Calculated properties

When Mg$_4$S$_2$SeTe (P3m1, No. 156) is calculated with MACE-MPA-0 (machine-learned potential), the volume is 26.9 Å³/atom.
When Pb2SeS (P-4m2) is calculated with DFT-LDA, the volume is 35.6 Å³/atom.
When In$_3$GaPSb$_3$ (Pm, No. 6) is calculated with r²SCAN, the volume is 31.0 Å³/atom.
When Al$_5$Te$_6$ (C2/m, No. 12) is calculated with r²SCAN-L, the volume is 25.9 Å³/atom.
Experimentally, unstrained BaAg2As2 (I4/mmm) has a volume of 23.02 Å³/atom (295 K, diffraction). We ran PET-MAD-S 1.6 (machine-learned potential) on BaAg$_2$As$_2$ (I4/mmm, No. 139) (+0.8% [001] uniaxial strain) and found that its volume is 23.5 Å³/atom.
In the lab, unstrained MgAu2Ga (P63/mmc) shows a volume of 17.91 Å³/atom (297 K, diffraction). When MgAu$_2$Ga (P6$_3$/mmc, No. 194) ((11$\bar{2}$0)-plane biaxial strain: +1%) is calculated with PET-OMat-S (machine-learned potential), the volume is 18.9 Å³/atom.
We ran r²SCAN on SnCd$_2$STe$_2$ (C2/m, No. 12) and found that its volume is 27.0 Å³/atom.
We ran SevenNet-l3i5 (machine-learned potential) on Rb2Sn2SbBi (P3m1) and found that its volume is 42.1 Å³/atom.
We ran BEEF-vdW on NaBiCl$_6$ (R$\bar{3}$m, No. 166) and found that its volume is 35.5 Å³/atom.
When BaLa$_3$Te$_4$ (Cmmm, No. 65) is calculated with r²SCAN, the volume is 36.1 Å³/atom.
We ran PET-OMat-S (machine-learned potential) on Al$_2$Zr$_2$TeSe (P4mm, No. 99) and found that its volume is 22.2 Å³/atom.
When MgAg2SiS2TeSe (Cc) is calculated with GGA-PBEsol, the volume is 24.4 Å³/atom.
When CuNbN2 (R-3m) is calculated with PET-OMAD-S (machine-learned potential), the volume is 12.2 Å³/atom.
When Chevrel-phase UMo$_6$S$_8$ ((10$\bar{1}$0)-plane biaxial strain: +3%) is calculated with GGA-PBEsol, the volume is 17.7 Å³/atom.
We ran EAM (force field) on Pt$_3$Co$_7$ (Amm2, No. 38) and found that its volume is 12.1 Å³/atom.
When Lu$_3$Cu$_3$SeS$_5$ (P31m, No. 157) is calculated with r²SCAN, the volume is 19.9 Å³/atom.